AgLuSe2 (space group P2_12_12_1) by PBEsol → volume 22.9 Å³/atom
CoMo2NiP2 (space group P-62m), +0.5% biaxial strain in the (0001) plane by MACE-MPA-0 (machine-learned potential) → volume 11.9 Å³/atom
Ni3PtSi4 (space group R3) by PBEsol → volume 12.1 Å³/atom
ZrO2 (space group P42/nmc), -1.5% uniaxial strain along [001] by PET-OMat-S (machine-learned potential) → volume 11.4 Å³/atom; vs experimental value: unstrained ZrO2 (P42/nmc): volume = 11.16 Å³/atom (diffraction)
double perovskite CrFeLa2O6 (space group P2_1/c) by PBE+U → volume 12.4 Å³/atom
MoS4W (space group P-6m2), at 3 GPa by PET-OMAD-S+D3(BJ) (machine-learned potential) → volume 15.8 Å³/atom
Mg4Zn3O7 (space group Cm) by PBEsol → volume 9.5 Å³/atom
HfPdSi2 (space group Pmma) by SevenNet-l3i5 (machine-learned potential) → volume 16.6 Å³/atom
IrNi3Si4 (space group Cc) by r2SCAN → volume 12.6 Å³/atom
CoGa5Lu (space group P4/mmm), -3% uniaxial strain along [001] by PBE → volume 16.8 Å³/atom
GeSiN2O (space group P21) by PBE → volume 13.2 Å³/atom
L12 Ni3Mn (space group Pm-3m) by PBEsol → volume 10.8 Å³/atom; vs experimental value: volume = 11.60 Å³/atom (diffraction)
BiO4Ta (space group Cmmm) by PBEsol → volume 14.1 Å³/atom; vs experimental value: BiO4Ta (Pnna): volume = 13.72 Å³/atom (diffraction)
Fe5Ni (space group R-3m), -0.8% biaxial strain in the (11-20) plane by PBE → volume 13.7 Å³/atom
I4LiNa3 (space group P-43m) by PW91 → volume 42.9 Å³/atom
AlO6ScY2 (space group P4/mmm) by PBEsol → volume 11.3 Å³/atom